DFT results

At the DFT-PBEsol level, Zn2Ca3SrN4 (space group Amm2, no. 38) shows an average volume per atom of 16.5 Å^3/atom.
At the DFT-PBEsol level, RbCl (space group Pm-3m) (-2.4% biaxial strain in the (110) plane) shows an average volume per atom of 28.5 Å^3/atom. Measurements on unstrained RbCl (Fm-3m) find a volume of 35.60 Å³/atom (diffraction).
According to AM05, CdSn3O4 (space group P3m1) has an average volume per atom of 18.7 Å^3/atom.
According to DFT (r2SCAN), Cd2AsI (space group R3m) has an average volume per atom of 34.1 Å^3/atom.
At the rev-vdW-DF2 level, β-BiI (space group C2/m) (+0.5% biaxial strain in the (100) plane) shows an average volume per atom of 40.7 Å^3/atom. In the lab, unstrained BiI (C2/m) shows a volume of 39.78 Å³/atom (diffraction).
According to PET-OMAD-S (machine-learned potential), RhRu2 (space group Cmcm, no. 63) has an average volume per atom of 13.3 Å^3/atom.
According to DFT-PBE, Al4Ga4N5P3 (space group Pm, no. 6) (uniaxial strain ε = -1.5% along [001]) has an average volume per atom of 14.3 Å^3/atom.
According to PET-OMat-S (machine-learned potential), AlGaIn3Sb5 (space group P1, no. 1) (ordering with P1 symmetry, 40% of pairs unlike) has an average volume per atom of 33.8 Å^3/atom.
At the SevenNet-l3i5+D3(BJ) (machine-learned potential) level, Ti3Hf3N4O6 (space group Cm, no. 8) (under biaxial strain of -1.2% in the (001) plane) shows an average volume per atom of 12.5 Å^3/atom.
According to DFT-PBEsol, Nb2SrBaO6 (space group P4/mmm, no. 123) (at 10 gigapascals) has an average volume per atom of 12.6 Å^3/atom.
At the PET-MAD-S 1.6 (machine-learned potential) level, Ti8CN3 (space group C222, no. 21) shows an average volume per atom of 12.8 Å^3/atom.
According to DFT-PBEsol, ordered Mg0.25Zn0.75O (space group Amm2, no. 38) (under biaxial strain of -2.4% in the (010) plane) has an average volume per atom of 12.1 Å^3/atom.
At the DFT (r2SCAN) level, Ag2RbCsF6 (space group P4/mmm, no. 123) (ordering with P4/mmm symmetry, 33% of pairs unlike) (remark: doubtful: the cells may differ in a second way, such as a distortion that only some of them made, so their differences needn't come from the stated change) shows an average volume per atom of 16.8 Å^3/atom.
According to PBE+D4, Al2Se3 (space group R3, no. 146) (under biaxial strain of +0.75% in the (0001) plane) has an average volume per atom of 24.6 Å^3/atom. Measurements on unstrained Al2Se3 (Cc) find a volume of 24.63 Å³/atom (diffraction).
According to WC, TiHfPb2O6 (space group R3m, no. 160) has an average volume per atom of 13.1 Å^3/atom.
According to DFT-PBEsol, W2ZnMgO8 (space group P2, no. 3) (uniaxial strain ε = -2.4% along [001]) has an average volume per atom of 10.9 Å^3/atom.
According to DFT (LDA), ordered Pt2Ge0.5Si0.5 (space group P-6m2, no. 187) (at 6 gigapascals) has an average volume per atom of 14.2 Å^3/atom.
At the DFT-PBEsol level, NbInPb2O6 (space group P4/mmm, no. 123) shows an average volume per atom of 13.7 Å^3/atom.
At the DFT-PBE level, Sn2CuPdNi4 (space group R-3m, no. 166) shows an average volume per atom of 13.8 Å^3/atom.
According to DFT (r2SCAN), Zn2CdMgS4 (space group P3m1, no. 156) (under biaxial strain of -2% in the (0001) plane) has an average volume per atom of 21.2 Å^3/atom.
According to BLYP, Pb4C3Ge (space group Amm2, no. 38) (under biaxial strain of -1% in the (010) plane) has an average volume per atom of 24.4 Å^3/atom.
According to DFT-PBE, GaBiO3 (space group R3c, no. 161) has an average volume per atom of 12.7 Å^3/atom.
At the DFT-PBE level, TiSi2O6 (space group C2, no. 5) (under biaxial strain of +2% in the (100) plane) shows an average volume per atom of 15.0 Å^3/atom.
According to DFT-PBE, CsCl-type AlIr has an average volume per atom of 13.7 Å^3/atom.
According to DFT (r2SCAN), Sn3Si5 (space group P3m1) has an average volume per atom of 25.3 Å^3/atom.
At the DFT-PBEsol level, Pt7Cu (space group Fm-3m, no. 225) (uniaxial strain ε = -1% along [110]) shows an average volume per atom of 14.6 Å^3/atom. Experimentally, unstrained Pt7Cu (Fm-3m) has a volume of 14.77 Å³/atom (diffraction).
According to SevenNet-0 (machine-learned potential), PbSi3C2Ge2 (space group Pm, no. 6) (uniaxial strain ε = -1% along [001]) has an average volume per atom of 17.0 Å^3/atom.
At the optB88-vdW level, TiBaS3 (space group P3m1, no. 156) shows an average volume per atom of 24.2 Å^3/atom. When TiBaS3 (P63/mmc) is measured, the volume is 22.92 Å³/atom (diffraction).
According to DFT (LDA), SnGeSSe (space group Pmc2_1, no. 26) (uniaxial strain ε = +1% along [001]) has an average volume per atom of 22.5 Å^3/atom.
According to DFT-PBE, Ga2AlP3 (space group I-4m2) has an average volume per atom of 20.9 Å^3/atom.
According to PET-OMat-S (machine-learned potential), CuCo2 (space group P-3m1, no. 164) (under biaxial strain of +1.5% in the (0001) plane) has an average volume per atom of 11.4 Å^3/atom.
According to DFT-PBE, Mn5NiSnGe (space group Amm2) (-1.5% uniaxial strain along [001]) has an average volume per atom of 12.8 Å^3/atom.